First-principles data

half-Heusler MnAuSb, titanium-for-manganese substitution, 1 in 8 by PBEsol (remark: not the ground state) -> lattice constant a 6.342 Å, mean distance from the doped site to its 4 nearest neighbours 2.756 Å, change in volume per atom 0.077 %
NaCu₂ (Fd3̄m), lanthanum-for-sodium substitution, 1 in 8 by PBEsol -> substitution energy -0.90 eV
WMoS4 (Cm), sheet, 1 layer by LDA -> energy of formation -1.10 eV per atom
TaNbC (P3m1) by PBEsol (remark: doubtful) -> mean Fermi velocity 3.236 10⁵ m/s
ordered Cd₀.₂₅Zn₀.₇₅S (P3m1), neutral sulfur interstitial, 32-atom cell by PBEsol -> largest shift of a host atom 1.111 Å
SnCuO2 (Cm), sheet, 1 layer by r²SCAN+rVV10 -> work function 4.78 eV
Si2GeO6 (C2) by LDA -> volume 12.1 Å³ per atom
2H-Si₀.₅Ge₀.₅ (112̄0), 7.9 Å film, hydrogen-capped by rev-vdW-DF2 -> ionization potential 4.96 eV
Ga3AsSb2 (I-4m2), (100) surface, 4.2 Å film by LDA -> ionization potential 5.02 eV
Sc3In2AlN6 (C2/m) by LDA -> lattice constant a 16.32 Å, lattice constant b 3.163 Å, lattice constant c 5.364 Å, β of the conventional cell 108.5 °
GaP (R3m), Sn substituting for Ga, under +1.6% of biaxial strain in the (111) plane, 1 in 16 by PBE -> substitution energy 1.74 eV
HfPtS₄ (P2/m), two-dimensional crystal, 3 layers by optB88-vdW (remark: doubtful: the cells may differ in a second way, such as a distortion that only some of them made, so their differences needn't come from the stated change) -> electron affinity 5.52 eV
rock-salt ThN (001) (Fm3̄m), 7.7 Å film by r2SCAN -> mean distance to the nearest neighbour 2.519 Å, distance between the film's outermost nuclei 5.128 Å, shortest distance between two atoms 2.475 Å
PdNiSi2 (Pmn21), neutral Ni vacancy, 32-atom cell, from the pure elements by PBE (remark: doubtful: it includes the strain energy of another functional's geometry) -> defect formation energy 1.81 eV
Cd3HgZn4Se8 (R3m) by PBE -> bulk modulus 49 GPa
MgGeN2 (P3m1), (11-20) surface, 6.4 Å film by HSE06@PBE -> calculated band gap 2.33 eV [observed: MgGeN2 (Pna21): band gap 4.28 eV (film, optical transmittance)]
ordered AlP₀.₂₅As₀.₅Sb₀.₂₅ (112̄0) (P3m1), 8.2 Å film by PBE -> surface energy 0.53 J/m²
Sc2Ni2In (P4/mbm), (100) surface, 10.6 Å film by PBEsol -> mean distance to the nearest neighbour 2.574 Å, distance between the film's outermost nuclei 9.196 Å, shortest distance between two atoms 2.488 Å
TiNi₂AuZn₂ (110) (P4mm), 4.2 Å film by PBE -> work function 4.34 eV
Pt₃Ga₇ (Im3̄m) by PBEsol -> density of states within about 0.4 eV of the Fermi level 0.229 states/eV per atom
BiSbTe₃ (Cm), arsenic-for-tellurium substitution (next to 1 Bi and 2 Sb), 16.7% As by PBEsol -> density of states within about 0.4 eV of the Fermi level 0.249 states/eV per atom
Mg₂CaCl₆ (C2/m), two-dimensional crystal, 1 layer by PBE+D3(BJ) -> electron affinity 2.66 eV
CsI₃ (001) (Pnma), 5.2 Å film by HSE06 -> electron affinity 3.82 eV
β-GaSe, two-dimensional crystal, 2 layers by HSE06 -> calculated band gap 2.36 eV [observed: GaSe (P63/mmc): band gap 3.0 eV (film, doped, 2 layers, 77 K, scanning tunnelling spectroscopy)]